Simulation summary

| Formula | Symmetry | System | measured | Method | Remark | Result |
|---|---|---|---|---|---|---|
| W2Mo2Se7Te | Pm | - | - | PBE+D3(BJ) | - | heat of formation -0.55 eV per atom |
| hexagonal Se6 Si1 W6 Zn1 | P-6 | +1.5% uniaxial strain along [0001] | - | LAK | - | density of electronic states g(E) within roughly 0.4 eV on either side of the Fermi level 0.282 states/eV per atom |
| cubic Fe1 Pt1 V6 | Pm-3 | - | - | SevenNet-l3i5 (machine-learned potential) | without LO-TO splitting | maximum zone-center phonon frequency (no LO-TO splitting) 254 cm⁻¹ |
| orthorhombic Ca1 Co2 Mn2 Zr1 | Imm2 | +2% biaxial strain in the (001) plane | - | DFT-r2SCAN | doubtful: it relaxed to a cell whose proportions differ from the given one's by over 8% | V/N 16.8 Å³ per atom |
| MoNbN2 | P4/mmm | - | - | PET-MAD-S 1.6 (machine-learned potential) | - | stiffness matrix element C11 320.5 GPa; stiffness matrix element C12 363.8 GPa; stiffness matrix element C13 125.9 GPa; stiffness matrix element C33 573.9 GPa; stiffness matrix element C44 9.60 GPa |
| tetragonal Co2 Fe1 Ni1 | I4/mmm | - | - | AM05 | - | net spin moment 1.57 μ_B/atom |
| trigonal Se4 Sn3 Te2 | P-3m1 | +2% biaxial strain in the (0001) plane, other dimensions held | - | PBEsol+D3(BJ) | - | calculated energy gap 0.00 eV |
| cubic perovskite barium titanium oxide | - | +2% uniaxial strain along [001], other dimensions held | - | revPBE | doubtful | hole effective mass (harmonic mean over directions) 1.147 m₀ |
| ZrPtSe4 | P2/m | at 8 GPa | - | r2SCAN+D3(BJ) | - | calculated energy gap 0.00 eV |
| Al4PSb3 | Pmm2 | - | - | PET-OMat-S (machine-learned potential) | - | V/N 27.6 Å³ per atom |
| Ru2Ge3 | P-4c2 | - | volume = 14.76 Å³/atom (diffraction) | MACE-MPA-0 (machine-learned potential) | - | V/N 15.6 Å³ per atom |
| monoclinic CuAlCl4 (cuprous aluminum chloride) | P2/m | - | CuAlCl4 (P-42c): optical gap = 4.3 eV (powder, diffuse reflectance edge) | DFT (LDA) | - | calculated energy gap 1.64 eV |
| PtFe | R-3m | -2% biaxial strain in the (0001) plane | - | DFT-PBEsol | not the ground state; doubtful | energy relative to the unstrained structure 18.22 meV atom⁻¹ |
| monoclinic O10 Sb1 Ta1 V2 | Pm | - | - | DFT-PBE | - | heat of formation -2.14 eV per atom |
| Se1 Sn1 Te1 | - | atomically thin sheet | - | DFT-r2SCAN | doubtful | VBM depth below vacuum 5.31 eV |
| orthorhombic Al1 In1 P2 | Pmc2_1 | - | - | DFT-PBEsol | - | unit cell dimension a 3.993 Å; cell parameter along the b axis 6.919 Å; lattice parameter c 6.571 Å; theoretical density 3.728 g/cm³; average nearest-neighbour interatomic distance 2.406 Å |
| GeSi5N8 | F-43m | - | - | MACE-MPA-0 (machine-learned potential) | - | heat of formation -0.88 eV per atom |
| monoclinic N7 Sc4 Y3 | Cm | -3% biaxial strain in the (001) plane, other dimensions held | - | DFT-PBE | - | calculated energy gap 0.00 eV |
| InGa2Al2As5 | Cm | -2% biaxial strain in the (001) plane | - | DFT-r2SCAN | - | unit cell dimension a 13.21 Å; cell parameter along the b axis 3.987 Å; lattice parameter c 9.999 Å; theoretical density 4.879 g/cm³; average nearest-neighbour interatomic distance 2.446 Å; distance from gallium to the closest atom in its first coordination shell 2.436 Å |
| zinc-blende gallium monoarsenide | - | - | bulk modulus = 75.5 GPa | DFT-PBE | - | bulk modulus 61 GPa |
| trigonal Mo3 N4 W1 | P-3m1 | - | - | PET-MAD-S 1.6 (machine-learned potential) | - | isotropic shear modulus μ (Hill approximation) 171.3 GPa; Young's modulus (Voigt–Reuss–Hill average) 432.4 GPa; stiffness matrix element C11 460.0 GPa; stiffness matrix element C12 200.1 GPa; stiffness matrix element C13 211.5 GPa; stiffness matrix element C33 572.9 GPa |
| tetragonal C1 N1 Nb2 | P4/mmm | - | - | DFT-PBEsol | - | density of electronic states g(E) within roughly 0.4 eV on either side of the Fermi level 0.411 states/eV per atom; ΔE relative to the R-3m configuration 26.90 meV atom⁻¹ |
| monoclinic Hg1 S3 Te1 Zn3 | Cm | +1.5% uniaxial strain along [001], other dimensions held | - | DFT-PBEsol | - | average nearest-neighbour interatomic distance 2.415 Å; distance from sulfur to the closest atom in its first coordination shell 2.359 Å; longest S bond length in the first coordination shell 2.540 Å |
| Hf4SO7 | P1 | - | - | DFT (LDA) | - | unit cell dimension a 5.104 Å; cell parameter along the b axis 5.147 Å; lattice parameter c 5.321 Å; theoretical density 10.33 g/cm³; average nearest-neighbour interatomic distance 2.085 Å; distance from hafnium to the closest atom in its first coordination shell 1.988 Å |